Computed values

CuMg30FeO32 (P4/mmm) was studied in r2SCAN+U, where its gap slope with pressure equals -1.4 meV/GPa, its calculated gap slope with log volume equals 0.23 eV, its log moment slope with log volume equals 0.02 and its hydrostatic bulk modulus equals 167 GPa.
PtSn3S8 (R-3m) was studied in r2SCAN+rVV10, where its gap slope with pressure equals -158 meV/GPa, its calculated gap slope with log volume equals 4.03 eV, its calculated least direct gap slope with log volume equals 4.14 eV and its hydrostatic bulk modulus equals 25.5 GPa.
Ba8As5F (I-4) was studied in r2SCAN+rVV10, where its gap slope with pressure equals -22.1 meV/GPa, its calculated gap slope with log volume equals 0.69 eV, its calculated least direct gap slope with log volume equals 0.61 eV and its hydrostatic bulk modulus equals 31.1 GPa.
Within r2SCAN meta-GGA, lithium nitridoferrate(II) (P-1) is found to have a gap slope with pressure of -35.3 meV/GPa, a calculated gap slope with log volume of 1.73 eV, a calculated least direct gap slope with log volume of -0.13 eV, a log moment slope with log volume of 0.51 and a hydrostatic bulk modulus of 48.9 GPa.
Ag2CdSnS4 (Pc) was studied in r2SCAN+rVV10, where its gap slope with pressure equals 18.2 meV/GPa, its calculated gap slope with log volume equals -1.07 eV, its calculated least direct gap slope with log volume equals -1.07 eV and its hydrostatic bulk modulus equals 59.0 GPa.
Within r2SCAN+U, VAs3O9 (Cc) is found to have a gap slope with pressure of -6.6 meV/GPa, a calculated gap slope with log volume of 0.31 eV, a calculated least direct gap slope with log volume of 0.21 eV, a log moment slope with log volume of 0.03 and a hydrostatic bulk modulus of 47.7 GPa.
Within r2SCAN meta-GGA, Sr3GeO5 (I4cm) is found to have a gap slope with pressure of 26.1 meV/GPa, a calculated gap slope with log volume of -2.15 eV, a calculated least direct gap slope with log volume of -2.03 eV and a hydrostatic bulk modulus of 82.1 GPa.
BaFeSn2F8 (P-1) was studied in r2SCAN+U, where its gap slope with pressure equals -46.1 meV/GPa, its calculated gap slope with log volume equals 1.96 eV, its calculated least direct gap slope with log volume equals 1.68 eV, its log moment slope with log volume equals 0.00 and its hydrostatic bulk modulus equals 42.5 GPa.
Within r2SCAN+rVV10, C12H12CoO6 (P21/c) is found to have a gap slope with pressure of -109 meV/GPa, a calculated gap slope with log volume of 2.06 eV, a calculated least direct gap slope with log volume of 1.96 eV, a log moment slope with log volume of -0.01 and a hydrostatic bulk modulus of 18.8 GPa.
SrMnGe (P4/nmm) was studied in r2SCAN meta-GGA, where its gap slope with pressure equals -42.3 meV/GPa, its calculated gap slope with log volume equals 1.94 eV, its calculated least direct gap slope with log volume equals 1.85 eV, its log moment slope with log volume equals 0.23 and its hydrostatic bulk modulus equals 46.0 GPa.
Sr2Pb2HoCu3O8 (P2_1/c) was studied in r2SCAN meta-GGA (remark: 4f levels left out; 4f moments left out), where its gap slope with pressure equals -2.0 meV/GPa, its calculated gap slope with log volume equals 0.21 eV, its log moment slope with log volume equals 0.28 and its hydrostatic bulk modulus equals 103 GPa.
Within r2SCAN meta-GGA, Dy3InS6 (Pnnm) (remark: 4f levels left out) is found to have a gap slope with pressure of -29.3 meV/GPa, a calculated gap slope with log volume of 2.56 eV, a calculated least direct gap slope with log volume of 2.56 eV and a hydrostatic bulk modulus of 87.5 GPa.
orpiment (arsenic(III) sulfide) was studied in r2SCAN+rVV10, where its gap slope with pressure equals -169 meV/GPa, its calculated gap slope with log volume equals 2.57 eV, its calculated least direct gap slope with log volume equals 2.15 eV and its hydrostatic bulk modulus equals 15.2 GPa. In the lab, it shows a pressure slope of the gap of -140 meV/GPa (from the optical gap) and a bulk modulus of 13.3 GPa (monoclinic alpha (orpiment), 300 K, high-pressure powder XRD).
NaHoS2 (R-3m) was studied in r2SCAN meta-GGA (remark: 4f levels left out), where its gap slope with pressure equals -45.6 meV/GPa, its calculated gap slope with log volume equals 2.25 eV, its calculated least direct gap slope with log volume equals 1.53 eV and its hydrostatic bulk modulus equals 49.4 GPa.
Ca2BiF (P4/nmm) was studied in r2SCAN meta-GGA, where its gap slope with pressure equals -37.7 meV/GPa, its calculated gap slope with log volume equals 1.79 eV, its calculated least direct gap slope with log volume equals 1.80 eV and its hydrostatic bulk modulus equals 47.5 GPa.
Within r2SCAN meta-GGA, half-Heusler ErPtSb (remark: 4f levels left out) is found to have a gap slope with pressure of 71.5 meV/GPa, a calculated gap slope with log volume of -8.09 eV, a calculated least direct gap slope with log volume of -8.09 eV and a hydrostatic bulk modulus of 113 GPa.
Within r2SCAN+rVV10, SrAs2Se4 (P1) is found to have a gap slope with pressure of -72.5 meV/GPa, a calculated gap slope with log volume of 1.60 eV, a calculated least direct gap slope with log volume of 1.50 eV and a hydrostatic bulk modulus of 22.0 GPa.
TiV3O8 (P1) was studied in r2SCAN+U, where its gap slope with pressure equals -30.1 meV/GPa, its calculated gap slope with log volume equals 5.02 eV, its calculated least direct gap slope with log volume equals 3.45 eV, its log moment slope with log volume equals 0.35 and its hydrostatic bulk modulus equals 167 GPa.
Within r2SCAN meta-GGA, YNbPt2Sn2 (Pmn2_1) is found to have a gap slope with pressure of 0.7 meV/GPa, a calculated gap slope with log volume of -0.09 eV, a calculated least direct gap slope with log volume of -0.67 eV and a hydrostatic bulk modulus of 131 GPa.
Within r2SCAN meta-GGA, MgZnTi2O6 (R3) is found to have a gap slope with pressure of 3.1 meV/GPa, a calculated gap slope with log volume of -0.57 eV, a calculated least direct gap slope with log volume of -0.82 eV and a hydrostatic bulk modulus of 183 GPa.
Within r2SCAN meta-GGA, lithium hexafluorogallate (Pna2_1) is found to have a gap slope with pressure of 68.9 meV/GPa, a calculated gap slope with log volume of -4.33 eV, a calculated least direct gap slope with log volume of -4.33 eV and a hydrostatic bulk modulus of 62.8 GPa.
Sr2ScNbO6 (C2/m) was studied in r2SCAN meta-GGA, where its gap slope with pressure equals 16.1 meV/GPa, its calculated gap slope with log volume equals -2.61 eV, its calculated least direct gap slope with log volume equals -2.90 eV and its hydrostatic bulk modulus equals 162 GPa.
Ba6Nb2O11 (P1) was studied in r2SCAN meta-GGA, where its gap slope with pressure equals 20.8 meV/GPa, its calculated gap slope with log volume equals -1.79 eV, its calculated least direct gap slope with log volume equals -2.19 eV and its hydrostatic bulk modulus equals 85.9 GPa.
Within r2SCAN+rVV10, LaCuMgTe3 (P21/m) is found to have a gap slope with pressure of -30.6 meV/GPa, a calculated gap slope with log volume of 1.41 eV, a calculated least direct gap slope with log volume of 0.90 eV and a hydrostatic bulk modulus of 46.2 GPa.
cubic dicalcium stannide was studied in r2SCAN meta-GGA, where its gap slope with pressure equals -13.4 meV/GPa, its calculated gap slope with log volume equals 0.45 eV, its calculated least direct gap slope with log volume equals 1.04 eV and its hydrostatic bulk modulus equals 33.2 GPa.
Within r2SCAN+rVV10, As2TeSe2 (R3m) is found to have a gap slope with pressure of -40.0 meV/GPa, a calculated gap slope with log volume of 1.35 eV, a calculated least direct gap slope with log volume of 4.28 eV and a hydrostatic bulk modulus of 33.8 GPa.
Within r2SCAN+rVV10, CrAsSe3 (Pnma) is found to have a gap slope with pressure of 42.0 meV/GPa, a calculated gap slope with log volume of -1.28 eV, a calculated least direct gap slope with log volume of -1.28 eV, a log moment slope with log volume of 0.18 and a hydrostatic bulk modulus of 30.5 GPa.
Within r2SCAN+U, Fe4OF7 (Cmc2_1) is found to have a gap slope with pressure of -16.8 meV/GPa, a calculated gap slope with log volume of 1.86 eV, a calculated least direct gap slope with log volume of 0.74 eV, a log moment slope with log volume of 0.09 and a hydrostatic bulk modulus of 111 GPa.
Within r2SCAN meta-GGA, Sr3Ga3SbSi2O14 (P321) is found to have a gap slope with pressure of 60.9 meV/GPa, a calculated gap slope with log volume of -6.71 eV, a calculated least direct gap slope with log volume of -6.14 eV and a hydrostatic bulk modulus of 110 GPa.
Within r2SCAN+rVV10, C16H12CdN6S4 (P2_1/c) is found to have a gap slope with pressure of 89.3 meV/GPa, a calculated gap slope with log volume of -1.33 eV, a calculated least direct gap slope with log volume of -1.33 eV and a hydrostatic bulk modulus of 14.9 GPa.
Cd3PCl3 (P-3m1) was studied in r2SCAN+rVV10, where its gap slope with pressure equals 29.8 meV/GPa, its calculated gap slope with log volume equals -1.24 eV, its calculated least direct gap slope with log volume equals 0.46 eV and its hydrostatic bulk modulus equals 41.8 GPa.
In2Te5 (C2/m) was studied in r2SCAN+rVV10, where its gap slope with pressure equals -137 meV/GPa, its calculated gap slope with log volume equals 2.55 eV, its calculated least direct gap slope with log volume equals 1.63 eV and its hydrostatic bulk modulus equals 18.6 GPa.